cubic CsSnI3 in Pm-3m
functional: SCAN
volume: 48 Å³ per atom
measured: CsSnI3 (Pnma): volume 43.59 Å³/atom (300 K, diffraction)

In4PSb3 in P3m1, +0.8% biaxial strain in the (0001) plane
functional: PET-OMAD-S (machine-learned potential)
volume: 33 Å³ per atom

SnGe2STe2 in Cm, +1% uniaxial strain along [010]
functional: DFT (PBE)
volume: 28 Å³ per atom

WMoS3Se in P3m1, -1.2% biaxial strain in the (0001) plane
functional: PBE+D3(BJ)
volume: 18 Å³ per atom

CuZn5O6 in P-4m2
functional: SevenNet-l3i5 (machine-learned potential)
volume: 12 Å³ per atom

TiTa7Al2C6 in P3m1
functional: DFT (PBEsol)
volume: 13 Å³ per atom

A-type Sc2O3
functional: DFT (PBEsol)
volume: 11 Å³ per atom
measured: Sc2O3 (Ia-3): volume 11.89 Å³/atom (296 K, diffraction)

Ta3VO10 in Pm, at 6 GPa
functional: PET-OMAD-S (machine-learned potential)
volume: 13 Å³ per atom

Li4YNbN4 in P2/m
functional: DFT (PBEsol)
volume: 10 Å³ per atom

ScAlN2 in P4/mmm, -2% biaxial strain in the (001) plane
functional: DFT (PBE)
volume: 10 Å³ per atom

cubic Laves phase ZrV2
functional: PET-OMAD-S (machine-learned potential)
volume: 16 Å³ per atom
measured: volume 17.23 Å³/atom (diffraction)

TaNb2N3 in R32, -3% biaxial strain in the (0001) plane
functional: DFT (PBEsol)
volume: 10 Å³ per atom